Calculated properties

r²SCAN run on Mo7B2 (P4/mbm, no. 127) finished: E_form = 0.08 eV/atom
HSE06 run on Ag2ScAlO4 (P2/m, no. 10) finished: theoretical bandgap = 2.98 eV
a learned potential, on a structure that the potential relaxed and DFT didn't run on GeAs2S (Pmmn, no. 59) finished: volume after relaxation with a machine-learning interatomic potential instead of DFT = 21.53 Å³ per atom, ΔEf with both energy and relaxation from an ML potential instead of DFT = -0.173 eV/atom, ΔE_MLIP vs. competing phases (MLIP-relaxed, not DFT-relaxed) = 24 meV per atom
r²SCAN run on CaMgFeTe3 (Pm, no. 6) finished: net magnetic moment μ = 0.00 Bohr magnetons per atom
r²SCAN run on Cr2SnGe (P-3m1, no. 164) finished: ρ = 5.89 g/cc, decomposition energy ΔEd (compound minus competing phases) = 59 meV per atom, cohesion energy = 3.48 eV/atom, Fermi-level density of states = 0.14 per eV per atom
r²SCAN run on TiGaSn (P2, no. 3) finished: cell volume per atom = 22.2 Å³ per atom
r2SCAN+rVV10 run on Cu3CdSbS5 (P3, no. 143) finished: ρ = 4.81 g/cc, decomposition energy ΔEd (compound minus competing phases) = 70 meV per atom, cohesion energy = 3.54 eV/atom, Fermi-level density of states = 0.52 per eV per atom
r2SCAN+U, by a search for non-collinear orders run on Bi2CoMnO6 (C2/c, no. 15) finished: M_tot (noncollinear) = 6.00 μB per formula unit
r²SCAN run on K14(Se3)(PO4)4(10-1) (P1, no. 1) finished: surface energy = 0.25 J m-2
HSE06 with spin-orbit coupling run on KAuTe (P63/mmc, no. 194) finished: theoretical bandgap = 0.00 eV
r²SCAN run on YCu4In (F-43m) finished: E_form = -0.30 eV/atom
r²SCAN run on L10-ordered MnIr finished: net magnetic moment μ = 0.00 Bohr magnetons per atom
r2SCAN+U run on CuHgO2 (I41/a) finished: cell volume per atom = 12.9 Å³ per atom
r²SCAN run on TiV2Pd9(10-11) (P-3m1, no. 164) finished: surface energy = 1.87 J m-2
r²SCAN run on MnFeRu2Al2 (P4/mmm, no. 123) finished: maximum on-site magnetic moment = 3.55 μB, saturation magnetization = 0.00 T, absolute spin polarisation at the Fermi level = 0.00 %, energy advantage of parallel spin alignment over the best alternative arrangement = -88 meV per magnetic atom
r²SCAN run on Mn2RuAl2Ge (P4/mmm, no. 123) finished: cell volume per atom = 13.8 Å³ per atom
r²SCAN run on SrCrCoPdP3 (P21/m) finished: net magnetic moment μ = 0.48 Bohr magnetons per atom
r²SCAN run on Mn6InSb(11-20) (P-6m2, no. 187) finished: surface energy = 1.04 J m-2
r²SCAN run on Y2AgGa (P21/m, no. 11) finished: E_form = -0.50 eV/atom
r²SCAN run on CoIr (Pnma, no. 62) finished: E_form = 0.05 eV/atom
r2SCAN+U run on CoSc2ZrO6 (Ibca) finished: cell volume per atom = 11.9 Å³ per atom
r²SCAN run on La12Fe6Sb (Im-3, no. 204) (remark: the magnetic order is undecided) finished: net magnetic moment μ = 0.00 Bohr magnetons per atom
HSE06 run on MgTcO3 (R3c, no. 161) finished: theoretical bandgap = 2.83 eV
r²SCAN run on Co (Im-3m) finished: maximum on-site magnetic moment = 2.03 μB, saturation magnetization = 2.04 T, absolute spin polarisation at the Fermi level = 72 %, energy advantage of parallel spin alignment over the best alternative arrangement = 324 meV per magnetic atom [lab value: Co (Im-3m): ordered moment 1.7 μB (film, for Co); Co (bcc, Im-3m): saturation magnetisation 0.901 T (1.1 nm film on GaAs(001))]